DFT results

Nb3AlC2 (P63/mmc) was studied in DFT (LDA), where its mean atomic volume equals 13.2 Å^3/atom.
Ca2AuMg (P4/mmm) (on the lattice of Ca2AuAg) was studied in DFT (LDA), where its electronic DOS in a window of about ±0.2 eV centered on the Fermi energy equals 0.730 states/eV per atom and its ⟨v$_F$⟩ equals 4.911 10⁵ m/s.
RePt3 (I4/mmm) was studied in DFT-HSE06, where its softest optical mode frequency at q = 0 (negative if unstable) equals 115.1 1/cm.
triclinic Al$_4$Te$_4$BrClI$_2$ (P1, #1) was studied in rVV10, where its mean atomic volume equals 35.1 Å^3/atom.
Within HISS+SOC, cubic MgZn$_3$Te$_4$ (P-43m, #215) is found to have a computed direct band gap of 2.363 eV. As measured, MgZn3Te4 (alloy, F-43m) has a band gap of 2.4 eV (UV-vis-NIR transmittance).
Within DD-RSH-CAM, Cu3TaS3Te (R3m) (+3.38% shear strain between [0001] and [1-100]) is found to have a computed band-gap energy of 2.85 eV.
monoclinic Ba$_2$BiTaO$_6$ (uniaxial strain ε = -2% along [001]) was studied in HSEsol, where its computed band-gap energy equals 3.42 eV. Experiment gives Ba2BiTaO6 (R-3) a band gap of 3.2 eV (film, 40 nm, optical absorption).
Within vdW-DF3-opt2, Heusler TiPd2Sn (Fm-3m) is found to have a mean atomic volume of 16.5 Å^3/atom.
Within PET-OMAD-S (machine-learned potential), cubic Sr$_3$InO (Pm-3m, #221) (remark: without LO-TO splitting) is found to have a top zone-centre optical mode of 224 1/cm.
tetragonal LaCo$_2$B$_2$ (I4/mmm, #139) was studied in SG4, where its ρ$_{0λ}$ along c equals 10.74 10⁻¹⁶ Ω m².
Within DFT-r2SCAN, tetragonal Ba$_2$AgAu$_4$As$_3$ (P-4m2, #115) is found to have a softest optical mode frequency at q = 0 (negative if unstable) of -25.39 1/cm.
Within DFT (LDA), monoclinic Pt$_4$Pd$_4$MgCd (C2/m, #12) (remark: doubtful: it includes the strain energy of another functional's geometry) is found to have a formation energy per atom of -0.25 eV per atom.